tetragonal Co₄FePt₃ (space group I4/mmm, tetragonal) ((001)-plane biaxial strain: +2%) was studied in PBEsol, where its cell volume per atom equals 12.7 Å³/atom.

Within AM05, rhombohedral GaScAl₂O₆ (space group R3, rhombohedral) is found to have an electron effective mass m* of 0.46 m₀.

Within PBEsol, rhombohedral ordered Cd₀.₂Zn₀.₈Se (space group R3m, rhombohedral) is found to have an electron effective mass m* of 0.08 m₀.

rock-salt cadmium sulfide (space group Fm-3m, cubic) was studied in PBEsol (remark: doubtful: the gap is so narrow that the bands may be crossed or inverted), where its theoretical band gap equals 0.13 eV. Experimentally, CdS (P63mc) has a band gap of 2.42 eV.

Within HSEsol, tetragonal thallium monosulfide (space group I4/mcm, tetragonal) (under an applied pressure of 4 GPa) is found to have a theoretical band gap of 0.61 eV. Experiment gives TlS (I4/mcm) at ambient pressure a band gap of 0.94 eV (thermal gap from electrical transport).

Within LDA, trigonal CdSnSeTe (space group P3m1, trigonal) is found to have a cell volume per atom of 31.6 Å³/atom.

Within LDA, trigonal Ge₂InSbTe₅ (space group P3m1, trigonal) ([11-20] axis strained uniaxially by +0.5%) is found to have an electronic DOS in a window of about ±0.2 eV centered on the Fermi energy of 0.322 states/eV per atom.

Within PBE, monoclinic lanthanum scandate (space group C2/m, monoclinic) (under an applied pressure of 3 GPa) is found to have a theoretical E_g^dir of 3.879 eV. In experiments on LaScO3 (Pnma) at ambient pressure, the band gap is 6.0 eV (onset of optical conductivity).

Within SevenNet-0 (machine-learned potential), β-LiVAsO₅ ([100] axis strained uniaxially by -0.75%) is found to have a cell volume per atom of 11.9 Å³/atom. As measured, unstrained LiVAsO5 (Pnma) has a volume of 11.39 Å³/atom (diffraction).

orthorhombic Hf₃Nb₂WN₆ (space group Cmmm, orthorhombic) was studied in revPBE, where its electronic DOS in a window of about ±0.4 eV centered on the Fermi energy equals 0.436 states/eV per atom.

Within SevenNet-0 (machine-learned potential), rhombohedral DyScTe₂ (space group R-3m, rhombohedral) is found to have a min. optical phonon freq. at Γ (imag. as negative) of 76.60 cm⁻¹.

Within PBEsol, hexagonal tantalum nitride (space group P6₃/mmc, hexagonal) is found to have an enthalpy of formation of -1.49 eV/atom. When TaN (phase not stated) is measured, the formation enthalpy is -252 kJ/mol (298 K).

orthorhombic Au₃Pb (space group Pmmn, orthorhombic) was studied in PET-MAD-S 1.6 (machine-learned potential), where its enthalpy of formation equals -0.01 eV/atom.

Hf5SiN8 (space group I-4) was studied in GLLB-SC, where its theoretical band gap equals 3.40 eV.

trigonal Si₆GeC₅ (space group P31m, trigonal) was studied in PBE, where its lattice constant a equals 5.597 Å, its unit-cell edge length c equals 5.315 Å, its density ρ equals 3.469 g cm⁻³, its nearest-neighbor distance averaged over all atoms equals 1.951 Å, its shortest Ge–X distance (X in the first shell) equals 2.275 Å and its maximum distance from Ge to its first-shell neighbors equals 2.292 Å.

tetragonal Ni₃IrGe₂Si₂ (space group I4mm, tetragonal) ([110] axis strained uniaxially by -3%) was studied in PBE, where its mean strain normal to the load axis equals 1.369 %.

TaPtAl2 (space group I4/mmm) was studied in PBEsol, where its min. optical phonon freq. at Γ (imag. as negative) equals 100.9 cm⁻¹.

tetragonal Sr₂HfZrO₆ (space group P4/mbm, tetragonal) ((001)-plane biaxial strain: -1.2%) was studied in PBE, where its electron effective mass m* equals 0.70 m₀.

Within PBE, monoclinic zirconia is found to have a cell volume per atom of 11.9 Å³/atom. In experiments on it, the volume is 11.73 Å³/atom (298 K, diffraction).

TaW2ReSe8 (space group P-6m2) was studied in PBE+D3(BJ), where its total magnetic moment per atom equals 0.04 μB per atom.

Co2Ge (space group Pnma) (+1% biaxial strain in the (010) plane) was studied in PBE, where its total magnetic moment per atom equals 0.30 μB per atom.

Within PBE, monoclinic SnPSe₃ (space group P2₁/c, monoclinic) ([100] axis strained uniaxially by -1%) is found to have a maximum distance from P to its first-shell neighbors of 2.260 Å and a mean strain normal to the load axis of 0.317 %.

Within PBE, CsNiFeAs2 (space group I-4m2) is found to have a cell volume per atom of 22.4 Å³/atom.

Within PBE+D3(BJ), trigonal Re₂Mo₂SSe₇ (space group P3m1, trigonal) is found to have an enthalpy of formation of -0.42 eV/atom.